Computed values

Q: What does PBE+U give for MgCo2Mn2O8 (magnesium cobalt manganese oxide) (space group Imm2)?
A: The cell volume per atom is 10.6 A^3/atom.

Task: estimate the PET-MAD-S 1.6 (machine-learned potential) result for rutile (TiO2) ((001)-plane biaxial strain: -1%).
Answer: cell volume per atom 10.3 A^3/atom
When unstrained TiO2 (P42/mnm) is measured, the volume is 10.41 Å³/atom (diffraction).

Q: What does DFT (PBEsol) give for FeB2 (iron boride) (space group P6/mmm) (-1.2% [0001] uniaxial strain)?
A: The cell volume per atom is 7.0 A^3/atom.
In experiments on unstrained FeB2 (P6/mmm), the volume is 8.12 Å³/atom (diffraction).

Q: What does DFT (PBEsol) give for y-Y2Si2O7?
A: The cell volume per atom is 12.7 A^3/atom.
Experimentally, it has a volume of 12.79 Å³/atom (diffraction).

Task: estimate the DFT (PBEsol) result for LiAuO (space group Cmme).
Answer: cell volume per atom 14.4 A^3/atom

Task: estimate the DFT (PBEsol) result for BaHgO2 (space group P3121).
Answer: cell volume per atom 19.5 A^3/atom
Measurements on BaHgO2 (P6322) find a volume of 20.59 Å³/atom (diffraction).

Q: What does DFT (PBEsol) give for PtCo7Si4 (platinum cobalt silicide) (space group Pmm2)?
A: The cell volume per atom is 11.0 A^3/atom.

Q: What does PET-OMat-S (machine-learned potential) give for GeSb2Te4 (space group R-3m) (-1.2% biaxial strain in the (0001) plane)?
A: The cell volume per atom is 29.9 A^3/atom.

Task: estimate the DFT (PBEsol) result for Bi1 In2 Sb1 (space group R3m) ((0001)-plane biaxial strain: -1.6%).
Answer: cell volume per atom 35.5 A^3/atom

Q: What does PET-OMat-S (machine-learned potential) give for Pb4MgS4Se (space group Cm)?
A: The cell volume per atom is 25.9 A^3/atom.

Task: estimate the PBE+D3(BJ) result for Hf2SSe2Te (space group P3m1) (-2.4% biaxial strain in the (0001) plane).
Answer: cell volume per atom 23.6 A^3/atom

Task: estimate the DFT (PBEsol) result for O8 Si1 Sn2 W1 (space group R3m) (0.5 GPa).
Answer: cell volume per atom 26.4 A^3/atom

Task: estimate the AM05 result for Cu3Au-type TiPt3.
Answer: cell volume per atom 14.7 A^3/atom
Measurements on it find a volume of 14.80 Å³/atom (diffraction).

Task: estimate the PET-MAD-S 1.6+D3(BJ) (machine-learned potential) result for Ag1 La1 Se1 Te1 (space group R3m) (remark: doubtful: it relaxed to a cell whose proportions differ from the given one's by over 8%).
Answer: cell volume per atom 28.1 A^3/atom

Q: What does DFT (PBE) give for IrSi (space group P213)?
A: The cell volume per atom is 13.5 A^3/atom.
Experiment gives IrSi (Pnma) a volume of 13.99 Å³/atom (diffraction).

Task: estimate the Stillinger-Weber (force field) result for Cd1 Hg1 S1 Se1 (space group R3m) (2 GPa).
Answer: cell volume per atom 25.6 A^3/atom

Q: What does MACE-MPA-0 (machine-learned potential) give for Mg3ZnO4 (magnesium zinc oxide) (space group R-3m) (-0.5% [11-20] uniaxial strain)?
A: The cell volume per atom is 9.7 A^3/atom.

Q: What does CHGNet 0.3.0 (machine-learned potential) give for GaAl3N4 (gallium aluminum nitride) (space group P-43m)?
A: The cell volume per atom is 10.9 A^3/atom.

Q: What does DFT (PBEsol) give for As1 O6 Pb1 Sb1 (space group P-31c) ((0001)-plane biaxial strain: +2.4%)?
A: The cell volume per atom is 14.0 A^3/atom.

Q: What does DFT (LDA) give for As2 Ga7 Sb5 (space group R3m)?
A: The cell volume per atom is 26.2 A^3/atom.

Task: estimate the PET-OMat-S (machine-learned potential) result for Nb2AlC MAX phase (space group P63/mmc) (+1% biaxial strain in the (11-20) plane).
Answer: cell volume per atom 15.0 A^3/atom

Task: estimate the DFT (PBE) result for La2ScAlO6 (space group P4/mmm) (at 1.5 GPa).
Answer: cell volume per atom 12.3 A^3/atom

Q: What does Stillinger-Weber (force field) give for Cd5 S4 Se1 (space group Imm2)?
A: The cell volume per atom is 25.4 A^3/atom.

Task: estimate the revPBE+D3(BJ) result for Ge2 N2 O1 (space group Cmc2_1) ((010)-plane biaxial strain: -2%).
Answer: cell volume per atom 13.2 A^3/atom
Measurements on unstrained Ge2 N2 O1 (Cmc21) find a volume of 13.68 Å³/atom (diffraction).